DFT results

r²SCAN predicts that Ni2CuAgIn2 (space group Amm2) has a density of 8.282 g/cm³, a mean distance to the nearest neighbour of 2.534 Å, a lattice constant a of 4.235 Å, a lattice constant b of 5.468 Å, a lattice constant c of 8.978 Å and a mean distance from the Cu site to its 10 nearest neighbours of 2.776 Å.
HSE06 gives Hg1 S1 Se1 Zn1 (space group P6$_{3}$mc, hexagonal) a density of 6.377 g/cm³, a mean distance to the nearest neighbour of 2.434 Å, a lattice constant a of 4.104 Å, a lattice constant c of 13.46 Å and a mean distance from the Hg site to its 4 nearest neighbours of 2.576 Å.
GGA-PBEsol gives Al2 Co3 Mn2 Ni1 (space group P$\bar{4}$m2, tetragonal) a density of 7.334 g/cm³, a mean distance to the nearest neighbour of 2.441 Å, a lattice constant a of 3.998 Å, a lattice constant c of 5.656 Å and a mean distance from the Al site to its 12 nearest neighbours of 2.572 Å.
r²SCAN gives Ca1 Co2 In8 Sr1 (space group Pmm2, orthorhombic) a density of 7.072 g/cm³, a mean distance to the nearest neighbour of 2.766 Å, a lattice constant a of 4.255 Å, a lattice constant b of 8.543 Å, a lattice constant c of 7.519 Å and a mean distance from the Co site to its 9 nearest neighbours of 2.775 Å.
GGA-PBEsol predicts that Fe2 Ir7 Ni2 Os1 (space group Cmm2, orthorhombic) has a density of 18.72 g/cm³, a mean distance to the nearest neighbour of 2.545 Å, a lattice constant a of 5.315 Å, a lattice constant b of 15.69 Å, a lattice constant c of 7.511 Å and a mean distance from the Os site to its 12 nearest neighbours of 2.659 Å.
HSE06 gives ScIn2BN4 (space group R3m) a density of 5.486 g/cm³, a mean distance to the nearest neighbour of 1.920 Å, a lattice constant a of 3.333 Å, a lattice constant c of 32.23 Å and a mean distance from the In site to its 4 nearest neighbours of 2.106 Å.
r²SCAN gives Ag2Ir5 (space group I4/mmm) a density of 18.60 g/cm³, a mean distance to the nearest neighbour of 2.690 Å, a lattice constant a of 2.736 Å, a lattice constant c of 28.08 Å and a mean distance from the Ir site to its first shell of neighbours of 2.810 Å.
r²SCAN gives Mg2 Mo1 O4 (space group C2/c, monoclinic) a density of 3.100 g/cm³, a mean distance to the nearest neighbour of 1.927 Å, a lattice constant a of 8.841 Å, a lattice constant b of 9.673 Å, a lattice constant c of 5.293 Å and a β of the conventional cell of 99.19 °.
r²SCAN gives In3 N1 P2 (space group P3m1, trigonal) a density of 5.246 g/cm³, a mean distance to the nearest neighbour of 2.362 Å, a lattice constant a of 3.965 Å and a lattice constant c of 9.776 Å.
r²SCAN gives ScIn2Te4 (space group Imma) a density of 5.518 g/cm³, a mean distance to the nearest neighbour of 2.894 Å, a lattice constant a of 8.615 Å, a lattice constant b of 8.739 Å, a lattice constant c of 12.55 Å and a mean distance from the Te site to its 4 nearest neighbours of 2.957 Å.
r²SCAN predicts that ZrRuAs (space group P-62m) has a density of 9.004 g/cm³, a mean distance to the nearest neighbour of 2.612 Å, a lattice constant a of 6.599 Å, a lattice constant c of 3.921 Å and a mean distance from the As site to its 9 nearest neighbours of 2.674 Å. Experimentally, ZrRuAs (P-62m) has a = 6.586, c = 3.891 Å.
GGA-PBEsol predicts that Cd3 Mg3 S1 Se5 (space group P3m1, trigonal) has a density of 4.357 g/cm³, a mean distance to the nearest neighbour of 2.571 Å, a lattice constant a of 4.231 Å, a lattice constant c of 20.57 Å and a mean distance from the Mg site to its 4 nearest neighbours of 2.559 Å.